We ran r2SCAN+rVV10 on monoclinic CsPaOBr4 in C2/m and found that its V/N is 32.3 A^3/atom. We ran r2SCAN on tetragonal Ba2Zn4In3Ga in P-4m2 and found that its V/N is 24.7 A^3/atom. We ran r2SCAN on tetragonal Mg3VIr4 in P4/mmm and found that its V/N is 14.4 A^3/atom. We ran r2SCAN on tetragonal MgFeRh in P4/nmm and found that its V/N is 15.0 A^3/atom. We ran r2SCAN on tetragonal V2CrRh in P4/mmm and found that its V/N is 13.5 A^3/atom. We ran r2SCAN+rVV10 on orthorhombic La3InTe2 in Immm and found that its V/N is 34.4 A^3/atom. When cubic Rb2NaScF6 in Fm-3m is calculated with r2SCAN, the V/N is 15.7 A^3/atom. We ran r2SCAN on trigonal Ac3Al4Si6 in P-3m1 and found that its V/N is 23.2 A^3/atom. We ran r2SCAN on Cu3PtO6 in R3 and found that its V/N is 10.0 A^3/atom. We ran r2SCAN+U+rVV10 on trigonal Rb3Ag2VBr9 in P-3m1 and found that its V/N is 30.4 A^3/atom. We ran r2SCAN on La5SnSi2 in I4/mcm and found that its V/N is 30.4 A^3/atom. We ran r2SCAN on monoclinic Nb2VC2 in C2/m and found that its V/N is 12.2 A^3/atom. We ran r2SCAN+U on orthorhombic ZnNiCrO4 in Imma and found that its V/N is 10.1 A^3/atom. When rhombohedral C2PCl9 in R-3m is calculated with r2SCAN+rVV10, the V/N is 22.1 A^3/atom. We ran r2SCAN on orthorhombic Y2RhSi in Amm2 and found that its V/N is 21.9 A^3/atom. Experimentally, ZrMo2O8 (C2/c) has a volume of 13.00 Å³/atom (diffraction). We ran r2SCAN on trigonal ZrMo2O8 in P-3m1 and found that its V/N is 16.7 A^3/atom. When monoclinic Sc8Ni2Al in C2/m is calculated with r2SCAN, the V/N is 21.1 A^3/atom. When tetragonal Ca2MgRh5Si2 in P4/mbm is calculated with r2SCAN, the V/N is 16.3 A^3/atom. When ScZrS3 in P21/m is calculated with r2SCAN, the V/N is 21.4 A^3/atom. When orthorhombic HfMn4Ge6 in Fmm2 is calculated with r2SCAN, the V/N is 15.9 A^3/atom. We ran r2SCAN+rVV10 on monoclinic SrCaY2Te4 in P2/m and found that its V/N is 31.2 A^3/atom. When triclinic GeVSe3 in P-1 is calculated with r2SCAN+rVV10, the V/N is 22.6 A^3/atom. We ran r2SCAN on monoclinic Rb3Nd2YO6 in C2/m and found that its V/N is 18.3 A^3/atom. We ran r2SCAN on antiperovskite Mn3CuN in Pm-3m and found that its V/N is 12.2 A^3/atom. When tetragonal Zr4PtCu in I422 is calculated with r2SCAN, the V/N is 19.6 A^3/atom. We ran r2SCAN+rVV10 on C15H14InNOS in P-1 and found that its V/N is 10.1 A^3/atom. When cubic AuIn5S8 in F-43m is calculated with r2SCAN, the V/N is 22.9 A^3/atom. When cubic Fr2RbAlCl6 in Fm-3m is calculated with r2SCAN+rVV10, the V/N is 31.3 A^3/atom. As measured, BaIrIn4 (Pmma) has a volume of 25.03 Å³/atom (273 K, diffraction). We ran r2SCAN on orthorhombic BaIrIn4 in Pmma and found that its V/N is 25.6 A^3/atom. When tetragonal La2Pd4Ga3Bi in P-4m2 is calculated with r2SCAN, the V/N is 20.9 A^3/atom. Measurements on Cs3TaS4 (Pnma) find a volume of 35.46 Å³/atom (153 K, diffraction). We ran r2SCAN+rVV10 on orthorhombic Cs3TaS4 in Pnma and found that its V/N is 35.3 A^3/atom. When Ag2RuO2F4 in C2/m is calculated with r2SCAN+rVV10, the V/N is 13.6 A^3/atom.